DFT results

compound	space group	case	method	remark	calculated minimum direct band gap [eV]	expt.
MoWS2Te2	-	sheet	DFT-PBEsol	-	1.524	-
beta-quartz GeO₂	-	-	HSE06@PBE	-	5.254	GeO2 (rutile, P42/mnm): band gap 4.68 eV
TeF₄	P2₁2₁2₁	-	PBE+D3(BJ)	-	3.926	-
Cs₂AgBiIBr₅	I4mm	-	HSE06@PBE	-	3.125	-
K₂SbNbO₆	Pm	+4.5% shear strain between [100] and [010]	PBE0@PBE	-	3.961	-
WZ InP	-	+2.25% shear strain between [11-20] and [1-100]	DFT (LDA)	-	0.209	InP (P63mc): band gap 1.42 eV (nanostructure, 300 K, photoluminescence)
SbGaS₂Te	Imm2	at 4 GPa	DFT-r2SCAN	doubtful: the gap is so narrow that the bands may be crossed or inverted	0.103	-
HfTiZr₂O₈	I-42m	-	GW (G0W0 from PBE)	-	5.454	-
In₂AlP₂As	Imm2	-	DFT-PBE	-	1.074	-
YSc₂Ga₃N₆	Cm	on the lattice of YSc2In3N6	DFT-PBEsol	-	1.041	-
wurtzite SnC	-	-	GW (G0W0 from PBEsol)	-	1.301	-
Tl₆SiGeF₁₄	Cmmm	at 3 GPa	revPBE	-	3.502	-
In2GaAlP4	I-4	-	DFT-PBEsol	-	1.427	-
GeBi₂Sb₂I₂	R-3m	-1.6% biaxial strain in the (0001) plane	rev-vdW-DF2	-	0.283	-
ZrSi2N4	R3m	+1.2% biaxial strain in the (0001) plane	DFT-PBEsol	-	2.177	-
PtS₂	P-3m1	+2% biaxial strain in the (0001) plane, other dimensions held	PBE+D3(BJ)	doubtful: the gap is so narrow that the bands may be crossed or inverted	0.677	-
K₂PdO₂	Immm	on the lattice of Ag2PdO2	rSCAN	-	2.020	-
HgZnSe₂	P3m1	-	DFT-HSE06	-	0.819	-
BaCaF₂I₂	R3m	-	DFT (LDA)	-	3.202	-
Li₄CaB₂O₆	Pnnm	-1.5% biaxial strain in the (100) plane	HSE06@PBE	-	6.577	-
HfZrO₄	Pc	-	GLLB-SC	-	7.305	-
Si₃Se₂O₄	C2	-	HSE06@PBE	-	3.772	-
RbNaPtI₆	F-43m	-	DFT-PBE	-	0.246	-
cubic GeTe	-	-	PBE0	doubtful	1.034	-
In2SbAlN4	I-4	-	DFT-r2SCAN	-	0.421	-
Ge₅SiP₆	Cm	-	PBE0@PBE	-	1.434	-
Bi₃Te₂Se	P3m1	-2.4% biaxial strain in the (0001) plane, other dimensions held	PBE+D3(BJ)	-	0.298	-
SnSi3	P-4m2	+1.5% uniaxial strain along [110]	GW (G0W0 from PBE)	-	0.801	-
Sr₂AlNbO₆	P4/mmm	-1.6% biaxial strain in the (001) plane	GLLB-SC	-	2.701	-
LiBeP	P4/nmm	+1.5% biaxial strain in the (001) plane	DFT-HSE06	-	2.301	-
zinc-blende SiGe	F-43m	-	DFT-PBEsol	-	1.328	-
AlInGa₂O₆	R3	-	LDA (VWN)	-	2.834	-